Calculated properties

1. monoclinic MgZnO2 (C2/c, #15): SevenNet-l3i5+D3(BJ) (machine-learned potential) average volume per atom 9.7 A^3/atom
2. Li2FeTe2 (P-4m2): rSCAN (remark: not the ground state) magnetic moment 0.80 μB/atom
3. cubic rubidium auride (Pm-3m, #221), +2.25% equibiaxial strain in (001), other strain components zero: RPBE strain energy Es 2.599 meV/atom, average in-plane stress (tensile positive) 0.447 GPa
4. tetragonal Y3Al2 (P42/mnm, #136), uniaxial ε_[001] = +2.4%, ε⊥ = 0: SevenNet-l3i5 (machine-learned potential) (remark: doubtful: this method may have relaxed the cell to another structure than the given one) strain energy Es 0.603 meV/atom, σ (uniaxial, tension positive) -0.150 GPa
5. trigonal HfZr3Nb2N6 (P3m1, #156): PW91 (remark: doubtful: it includes the strain energy of another functional's geometry) E_form -1.53 eV per atom
6. orthorhombic Al5P2As2Sb (Imm2, #44): DFT (PBEsol) (remark: without LO-TO splitting) top zone-centre optical mode 425 cm⁻¹
7. tetragonal MoOsHgZn (P4mm, #99), 8 GPa: r2SCAN meta-GGA density of states within about 0.2 eV of the Fermi energy 0.664 states/eV per atom, ⟨vF⟩ 4.869 10⁵ m/s
8. B2 nickel monoaluminide: r2SCAN+rVV10 density of states within about 0.2 eV of the Fermi energy 0.399 states/eV per atom, arithmetic mean of the Voigt and Reuss shear moduli 85.57 GPa, Hill-averaged Young's modulus 221.3 GPa, elastic stiffness constant C11 234.1 GPa, elastic stiffness constant C12 150.4 GPa, elastic stiffness constant C44 137.6 GPa [lab value: shear modulus = 71.5 GPa (B2, 298 K), Young's modulus = 188 GPa (polycrystal, 298 K), C11 = 212 GPa, C12 = 143.2 GPa (single crystal), C44 = 116.8 GPa (single crystal)]
9. hexagonal La2O3 (P-3m1), -3% biaxial strain in the (11-20) plane: DFT (PBEsol) theoretical energy band gap 3.64 eV [lab value: unstrained La2O3 (P-3m1): band gap = 6.0 eV (indirect, approximate)]
10. La2ScAlO6 (P4/mmm), at 4 GPa: DFT (PBE) theoretical energy band gap 2.93 eV
11. hexagonal VRuN2 (P-6, #174): DFT-LDA (remark: doubtful: it includes the strain energy of another functional's geometry) E_form -0.79 eV per atom
12. monoclinic Sc3InN4 (C2/m, #12), 4.5 GPa: SevenNet-l3i5 (machine-learned potential) average volume per atom 11.7 A^3/atom
13. orthorhombic TaWMo2S8 (Pmm2, #25): PBE+D3(BJ) E_form -1.02 eV per atom
14. hexagonal EuCoPdAl9 (P-6m2, #187): SevenNet-l3i5 (machine-learned potential) E_form -0.44 eV per atom
15. trigonal Mg2SSe (P3m1, #156): DFT (PBE) wavenumber of the lowest-lying optical phonon at the Brillouin zone centre (negative if imaginary) 45.25 cm⁻¹
16. cubic GaAl3N4 (P-43m, #215): DFT-LDA (remark: without LO-TO splitting) top zone-centre optical mode 716 cm⁻¹